Calculated properties

We ran GGA-PBE on ordered In₀.₅Ga₀.₅Se₀.₂₅Te₀.₇₅ (No. 42) (+2.4% biaxial strain in the (001) plane, other dimensions held) and found that its mean distance to the nearest neighbour is 2.798 Å, its shortest distance from Ga to its first shell of neighbours is 2.473 Å and its longest distance from Ga to its first shell of neighbours is 2.699 Å. When Sc₅Al₂Sb₇ (No. 12) is calculated with SevenNet-l3i5 (machine-learned potential), the shear modulus (Hill average) is 17.10 GPa, the Young's modulus (Hill average) is 46.39 GPa, the Poisson's ratio (Hill average) is 0.357, the longitudinal speed of sound in a polycrystal is 3.805 km/s, the transverse speed of sound in a polycrystal is 1.796 km/s and the elastic Debye temperature is 205.0 K. We ran HSEsol on ordered Ge₀.₅Si₀.₅O₂ (No. 4) (+1% uniaxial strain along [100]) and found that its theoretical band gap is 6.4 eV. When SiC (carborundum) (No. 166) is calculated with GFN1-xTB (tight binding), the shear modulus (Hill average) is 124.9 GPa, the Young's modulus (Hill average) is 309.2 GPa, the elastic constant C11 is 381.9 GPa, the elastic constant C12 is 105.6 GPa, the elastic constant C13 is 84.92 GPa and the elastic constant C33 is 459.8 GPa. In experiments on SiC (6H, P63mc), the shear modulus is 194 GPa (ceramic, representative of fully dense polycrystal). In experiments on SiC (α, P63mc), the Young's modulus is 490 GPa (single crystal, whisker, tensile modulus along whisker axis). When SnPtS₄ (No. 12) is calculated with HSEsol, the theoretical band gap is 1.3 eV. When ordered MgZr₀.₅Hf₀.₅S₃ (No. 146) is calculated with PET-OMat-S (machine-learned potential), the elastic constant C44 is 29.04 GPa, the Poisson's ratio (Hill average) is 0.318, the longitudinal speed of sound in a polycrystal is 5.300 km/s, the transverse speed of sound in a polycrystal is 2.736 km/s and the elastic Debye temperature is 329.6 K. We ran GGA-PBEsol on cubic cesium cadmium trichloride and found that its Poisson's ratio (Hill average) is 0.302, its longitudinal speed of sound in a polycrystal is 3.742 km/s, its transverse speed of sound in a polycrystal is 1.991 km/s and its elastic Debye temperature is 217.9 K. When MnCoB₂ (No. 31) is calculated with PET-OMat-S (machine-learned potential), the lowest optical phonon at the zone centre (negative if imaginary) is 200.9 cm⁻¹. We ran GGA-PBE on Fe₂Ru₃Ni₃ (No. 47) (+1.2% uniaxial strain along [010]) and found that its magnetic moment is 0.8 μB per atom. When La2YTi3O9 (P-3m1) is calculated with GGA-PBE, the volume is 12 Å³ per atom. When Bi₃FeAl₂O₉ (No. 123) is calculated with GGA-PBE, the density of states within about 0.4 eV of the Fermi level is 0.229 states/eV per atom and the spin polarisation near the Fermi level is -56.74 %. When Ta₂O₅ (ditantalum pentoxide) (No. 139) (at 7.5 GPa) is calculated with GGA-PBEsol, the theoretical smallest direct gap is 1.715 eV. In experiments on Ta2O5 (Amm2) at ambient pressure, the band gap is 4.0 eV (powder, diffuse reflectance).